Simulation summary

compound, symmetry, system, method, result, experiment
Sr2SeTe, P4/mmm, -, r2SCAN, "calculated direct gap Eg,dir 2.318 eV", -
cubic Sc₅AgS₈, "F-43m, no. 216", -, B1WC, "calculated direct gap Eg,dir 2.431 eV", -
tetragonal Zr₂Pt₂GaSb, "I-42d, no. 122", P = 1 GPa, TASK, "calculated direct gap Eg,dir 1.396 eV", -
chalcopyrite copper indium disulfide, -, -, r²SCAN+D4, "calculated direct gap Eg,dir 0.382 eV", "band gap = 1.56 eV (powder, optical transmission)"
LuAlO3, P21/m, -, DD-RSH-CAM+SOC, "calculated direct gap Eg,dir 7.465 eV", -
tetragonal AgBiOSe, "P4/nmm, no. 129", -, SCAN, "calculated direct gap Eg,dir 0.906 eV", -
rhombohedral ScInS₂, "R3m, no. 160", "-3.6% (0001) biaxial strain, out-of-plane dimension fixed", HSE06, "calculated direct gap Eg,dir 1.927 eV; energy relative to the unstrained structure 24.04 meV atom⁻¹; average in-plane stress (σxx + σyy)/2 (tensile > 0) -4.962 GPa", -
tetragonal BaCu₂S₂, "I4₁/amd, no. 141", -, HSE06, "calculated direct gap Eg,dir 2.712 eV", "BaCu2S2 (α, Pnma): band gap = 2.3 eV"
tetragonal Zr₂N₂O, "I4/mmm, no. 139", biaxially strained by +0.8% in the (001) plane, LAK, "calculated direct gap Eg,dir 2.469 eV", -
tetragonal Ba₂MgO₂I₂, "I4/mmm, no. 139", -, PBEsol+D3(BJ), "calculated direct gap Eg,dir 3.390 eV", -
trigonal Cd₄S₃Se, "P3m1, no. 156", -, LDA, "calculated direct gap Eg,dir 0.504 eV", -
rhombohedral silicon monophosphide (SiP), "R3m, no. 160", -, OFR2, "calculated direct gap Eg,dir 2.070 eV", SiP (Cmc21): band gap = 1.71 eV
Ag2CdS4, I41/a, -, PBE0, "calculated direct gap Eg,dir 1.296 eV", -
monoclinic LaY₃Pd₄O₁₀, "Pm, no. 6", -, LDA, "calculated direct gap Eg,dir 1.271 eV", -
rhombohedral Mg₂CdTeO₆, "R3, no. 146", -, HSE06, "calculated direct gap Eg,dir 3.906 eV", -
rhombohedral SrAg₆F₈, "R-3, no. 148", under uniaxial strain of -3% in the [1-100] direction, RS-DDH, "calculated direct gap Eg,dir 3.374 eV", -
tetragonal Mg₂AgGaTe₄, "I-42m, no. 121", under uniaxial strain of +1.5% in the [001] direction, PBEsol, "calculated direct gap Eg,dir 1.198 eV", -
monoclinic CsRbK₂Br₄, "P2/m, no. 10", -, DSH, "calculated direct gap Eg,dir 7.614 eV", -
tetragonal AlB₂N₃, "I-4m2, no. 119", -, LAK, "calculated direct gap Eg,dir 4.621 eV", -
orthorhombic HfSn₂GeO₈, "Cmm2, no. 35", -, HSE06, "calculated direct gap Eg,dir 3.685 eV", -
hexagonal SnMgSe₂, "P6₃mc, no. 186", -, vdW-DF2, "calculated direct gap Eg,dir 1.396 eV", -
orthorhombic BaLu₂O₄, "Cmcm, no. 63", -, HSE06, "calculated direct gap Eg,dir 4.444 eV", -
In2AlP3, P63mc, -, HSEsol, "calculated direct gap Eg,dir 1.949 eV", -
SrHN, I4mm, -, r²SCAN+D3(BJ), "calculated direct gap Eg,dir 2.411 eV", -